{"formula": "Ca₂Co₄B₄ON", "sg": "No. 65", "xc": "WC", "computed energy gap [eV]": 0.00}
{"formula": "Ti₆Ga₂BC", "sg": "No. 12", "xc": "MS-PBEl", "computed energy gap [eV]": 0.00}
{"formula": "YSc₃In₂N₆", "sg": "No. 156", "case": "+4.5% biaxial strain in the (10-10) plane, other dimensions held", "xc": "HISS", "computed energy gap [eV]": 1.95}
{"formula": "NbAs₂", "sg": "No. 12", "case": "+1.5% biaxial strain in the (100) plane", "xc": "DFT (r2SCAN)", "computed energy gap [eV]": 0.00, "expt.": "unstrained NbAs2 (C2/m): band gap 0 eV (a metal, no gap)"}
{"formula": "VS₂", "sg": "No. 160", "xc": "PBEsol+SOC", "computed energy gap [eV]": 0.00}
{"formula": "Ag₂InGaTe₄", "sg": "No. 82", "xc": "DFT (r2SCAN)", "computed energy gap [eV]": 0.66, "expt.": "AgGa0.5In0.5Te2 (alloy, I-42d): band gap 1.12 eV (film, 295 K, optical absorption edge)"}
{"formula": "Cs4BaSr3Bi4", "sg": "I-42m", "case": "+1.6% biaxial strain in the (001) plane", "xc": "r2SCANh", "computed energy gap [eV]": 1.39}
{"formula": "In₂Ga₂Te₅Se", "sg": "No. 8", "xc": "rVV10", "remark": "doubtful: the gap is so narrow that the bands may be crossed or inverted", "computed energy gap [eV]": 0.03}
{"formula": "AuSeCl", "sg": "No. 2", "xc": "rVV10", "computed energy gap [eV]": 0.41}
{"formula": "SrLuCuSe2S", "sg": "Cmc21", "xc": "WC", "computed energy gap [eV]": 1.12}
{"formula": "AgInTe2", "sg": "I-42d", "case": "-0.8% biaxial strain in the (100) plane", "xc": "r2SCAN+SOC", "computed energy gap [eV]": 0.37, "expt.": "unstrained AgInTe2 (I-42d): band gap 1.04 eV"}
{"formula": "Hf2ZrSeTe5", "sg": "P3m1", "case": "at 8 GPa", "xc": "HISS+SOC", "computed energy gap [eV]": 0.00}
{"formula": "β-GaN", "case": "-2% biaxial strain in the (110) plane", "xc": "hybrid DFT (HSE06)", "computed energy gap [eV]": 3.11, "expt.": "unstrained GaN (cubic, F-43m): band gap 3.3 eV"}
{"formula": "Mg₃N₂", "sg": "No. 194", "xc": "hybrid DFT (HSE06)", "computed energy gap [eV]": 2.55, "expt.": "Mg3N2 (anti-bixbyite, Ia-3): band gap 2.8 eV"}
{"formula": "In5GaAs2Sb4", "sg": "C2", "case": "+4.5% biaxial strain in the (001) plane, other dimensions held", "xc": "HISS", "computed energy gap [eV]": 0.00}
{"formula": "Ag3Sb", "sg": "Pmmn", "case": "+2.25% biaxial strain in the (010) plane, other dimensions held", "xc": "HISS+SOC", "computed energy gap [eV]": 0.00, "expt.": "unstrained Ag3Sb (phase not stated): band gap 0 eV (metallic, no gap)"}